We ran r2SCAN+rVV10 on trigonal ScTiNCl₂ [P3m1] and found that its atomic volume is 16.0 Å3/atom. As measured, LaBr3 (P63/m) has a volume of 30.98 Å³/atom (diffraction). When hexagonal lanthanum bromide is calculated with r2SCAN+rVV10, the atomic volume is 31.0 Å3/atom.